Simulation summary

| compound | symmetry | system | theory | remark | result | experiment |
|---|---|---|---|---|---|---|
| rock-salt RbBr | Fm-3m | - | DFT-PBE | - | compression modulus 12 GPa | bulk modulus = 13 GPa (rocksalt, 293 K) |
| TaNbB2 | P4/mmm, No. 123 | at the lattice parameters of TaNbC2 | DFT-PBEsol | - | density of states N(E) averaged over approximately E_F ± 0.2 eV 0.187 states/eV per atom; mean Fermi speed 6.038 10⁵ m/s | - |
| Sc2InAlN4 | R3m, No. 160 | - | DFT-PBE | - | mean atomic volume 11.1 Å³/atom | - |
| YScP2O8 | I-4m2, No. 119 | - | PET-OMAD-S (machine-learned potential) | - | compression modulus 147 GPa | - |
| vacancy-ordered double perovskite cesium chlorostannate | Fm-3m, No. 225 | under 3 GPa | DFT (LDA) | doubtful | hole effective mass m_h* harmonically averaged over directions 1.156 mₑ | - |
| TiSi2C3 | I-4m2, No. 119 | - | HSEsol | - | computed electronic band gap 1.64 eV | - |
| β-cristobalite silicon(IV) oxide | I-42d, No. 122 | (001) in-plane biaxial strain of +2.25% | DFT-PBEsol | - | compression modulus 22 GPa | unstrained SiO2 (rutile-type (stishovite), P42/mnm): bulk modulus = 302 GPa (ultrasonic interferometry) |
| metallic silver | Fm-3m, No. 225 | - | WC | - | mean atomic volume 16.8 Å³/atom | volume = 17.06 Å³/atom (diffraction) |
| cubic aluminum monophosphide | - | - | hybrid DFT (HSE06) | - | computed electronic band gap 2.37 eV | band gap = 2.45 eV (300 K, indirect absorption edge) |
| antifluorite dirubidium selenide | - | (001) in-plane biaxial strain of -2.25% | revTPSS | - | strain energy E_s 3.942 meV atom⁻¹; average in-plane stress (σ_xx + σ_yy)/2 (tensile > 0) -0.639 GPa | - |
| HfZrSi2O8 | I-4m2 | - | DFT-PBEsol | - | formation energy per atom -3.29 eV atom⁻¹ | - |
| Zr2Mo2CN | I-4m2 | - | DFT-PBEsol | - | mean atomic volume 14.1 Å³/atom | - |